* rock-salt niobium carbide (#225): LDA (VWN)+SOC calculated band gap 0.00 eV [expt.: band gap 0 eV (a metal, no gap)]
* tetragonal Hf6ZrTiP2 (#123): DFT (r2SCAN) calculated band gap 0.00 eV
* hexagonal MgCdZnSe3 (#186): PBEsol+U calculated band gap 0.98 eV
* monoclinic GeF4 (germanium tetrafluoride) (#15), +3% biaxial strain in the (010) plane, other dimensions held: vdW-DF-cx calculated band gap 5.21 eV
* Mg2SnTe3 (P-3m1): hybrid DFT (HSE06) (remark: doubtful: the gap is so narrow that the bands may be crossed or inverted) calculated band gap 0.12 eV
* tetragonal Sn3SiO8 (#121), on the lattice of Zr3SiO8: DD-RSH-CAM calculated band gap 3.90 eV
* BaVAs2O8 (C2/m), +1% biaxial strain in the (001) plane: hybrid DFT (HSE06) calculated band gap 2.79 eV
* IrSn2 (Fm-3m), +0.75% biaxial strain in the (110) plane: DFT (r2SCAN) calculated band gap 0.00 eV [expt.: unstrained IrSn2 (Fm-3m): band gap 0 eV (a metal, no gap)]
* monoclinic IrCu11 (#12): DFT-PBEsol calculated band gap 0.00 eV
* orthorhombic Pb2Cd2SeTe3 (#25): revTPSS calculated band gap 0.00 eV
* monoclinic NbWGe2Si2 (#12), +1.6% biaxial strain in the (001) plane: revTPSS calculated band gap 0.00 eV
* Mn3Pt4Cu (P4/mmm): HSE03 (remark: not the ground state; doubtful: it relaxed to a cell whose proportions differ from the given one's by over 8%) calculated band gap 0.00 eV
* C8H10N14O4 (P-1), +2% biaxial strain in the (001) plane: r²SCAN+D3(BJ) calculated band gap 2.23 eV
* cubic Sn2C (#225): WC calculated band gap 0.00 eV
* monoclinic Si2GeO6 (#5): GW (G0W0 from PBE) calculated band gap 7.83 eV
* rhombohedral Hf3Ru4Zn (#166), +2% biaxial strain in the (0001) plane: r²SCAN+D3(BJ)-ATM calculated band gap 0.00 eV
* In5AlAs4Sb2 (Pmm2): DFT (r2SCAN) (remark: doubtful: the gap is so narrow that the bands may be crossed or inverted) calculated band gap 0.14 eV
* HfSn3Se8, isolated sheet: hybrid DFT (HSE06) calculated band gap 0.63 eV
* orthorhombic NiCuAl2 (#44), +3% biaxial strain in the (001) plane: DFT (r2SCAN) calculated band gap 0.00 eV
* rhombohedral LiLa2FeO6 (#148), +0.75% uniaxial strain along [0001]: LDA+U (remark: not the ground state) calculated band gap 1.16 eV
* monoclinic CsK2Cu3C6 (#12): vdW-DF calculated band gap 2.06 eV
* NbTaW4CN5 (Pm): rev-vdW-DF2 calculated band gap 0.00 eV
* tetragonal CrAl (#141): PBEsol+DMFT calculated band gap 0.00 eV
* hexagonal Co3Cu (#187), +1.6% biaxial strain in the (0001) plane: rSCAN calculated band gap 0.00 eV